Compound, Method, Volume [Å³ per atom], measured
BC8 Si, Tersoff (force field), 18.3, volume 18.26 Å³/atom (diffraction)